DFT results

formula, space group, case, functional, remark, result, experimental value
rock salt neodymium(III) nitride, -, -, HSE, -, volume 17.0 Å³ per atom, volume = 16.58 Å³/atom (diffraction)
orthorhombic germanium disulphide, "Fdd2, no. 43", -, SCAN, -, formation enthalpy -0.38 eV atom⁻¹, GeS2 (phase not stated): formation enthalpy = -125.4 kJ/mol (298 K)
L21 Ru2VGe, -, -, PBE0, -, volume 13.3 Å³ per atom, -
rock salt titanium(III) nitride, -, -, RPBE, -, formation enthalpy -1.52 eV atom⁻¹, "formation enthalpy = -337.9 kJ/mol (B1, 298.15 K)"
ZrSnS3, "Pnma, no. 62", -, HSE, -, volume 25.4 Å³ per atom, "volume = 23.63 Å³/atom (295 K, diffraction)"
fluorite-type strontium dichloride, -, at the r2SCAN+D4 geometry, r²SCAN, -, clamped-ion dielectric permittivity ε(∞) 2.78, "electronic permittivity = 2.72 (fluorite, low temperature)"
caesium thiocyanate, "Pnma, no. 62", -, revTPSS, -, length of lattice vector a 8.147 angstrom; lattice constant b 6.488 angstrom; c-axis length 8.461 angstrom, "a = 7.978, b = 6.332, c = 8.332 Å (diffraction, on the paper's own axes)"
Tl4PbTe3, "I4/mcm, no. 140", -, RPBE, -, length of lattice vector a 9.169 angstrom; c-axis length 13.898 angstrom, a = 8.856 Å (tetragonal)
pentasilver orthoperiodate, "R-3c, no. 167", -, MS2, -, formation enthalpy -0.17 eV atom⁻¹, -
CuAs2O4, P42/mbc, -, vdW-DF2, -, m_spin(Cu) 0.61 μB, -
rutile-type cobalt difluoride, -, -, PBE+U, -, volume 12.3 Å³ per atom, "volume = 11.68 Å³/atom (293 K, diffraction)"
CsTmZnTe3, "Cmcm, no. 63", -, r²SCANh, -, volume 36.1 Å³ per atom, "volume = 34.86 Å³/atom (153 K, diffraction)"
KAg2SbS3, "P-1, no. 2", -, HSE, -, formation enthalpy -0.53 eV atom⁻¹, -
Ba2ZnV2O8, P21/c, -, r²SCAN+D3, -, length of lattice vector a 7.885 angstrom; lattice constant b 16.113 angstrom; c-axis length 6.136 angstrom; β 90.46 °, -
α-As2Te3, C2/m, -, B3LYP, it relaxed far from the starting structure, formation enthalpy 0.07 eV atom⁻¹, "formation enthalpy = -37.7 kJ/mol (monoclinic, 298.15 K)"
Cs3Nb2AsSe11, "Cc, no. 9", -, PBE0, -, volume 33.7 Å³ per atom, volume = 31.08 Å³/atom (diffraction)